Computed values

SrSi in Cmcm | PBE+D3(BJ) | volume 27 Å³ per atom [experimental value: volume 27.64 Å³/atom (diffraction)]
AlB2-type TiB2 in P6/mmm, +1.2% uniaxial strain along [1-100] | DFT-r2SCAN | volume 9 Å³ per atom [experimental value: unstrained TiB2 (P6/mmm): volume 8.59 Å³/atom (diffraction)]
ZnSiN2 in No. 156 | PBEsol+U | volume 10 Å³ per atom
dhcp Ag, biaxially strained by -4.5% in the (0001) plane | DFT (LDA) | volume 15 Å³ per atom [experimental value: unstrained Ag (P63/mmc): volume 18.04 Å³/atom (diffraction)]
Y2C in R-3m | DFT-PBE | volume 23 Å³ per atom [experimental value: volume 22.71 Å³/atom (diffraction)]
rock-salt ZrN in Fm-3m | DFT (LDA) | volume 12 Å³ per atom [experimental value: volume 11.99 Å³/atom (diffraction)]
perovskite KMgF3 in Pm-3m, at 6 GPa | PET-OMat-S (machine-learned potential) | volume 12 Å³ per atom [experimental value: KMgF3 (Pm-3m) at ambient pressure: volume 12.67 Å³/atom (diffraction)]
hexagonal Na3P in No. 194, biaxially strained by -1% in the (0001) plane | DFT-PBEsol | volume 22 Å³ per atom [experimental value: unstrained Na3P (P63/mmc): volume 23.32 Å³/atom (165 K, diffraction)]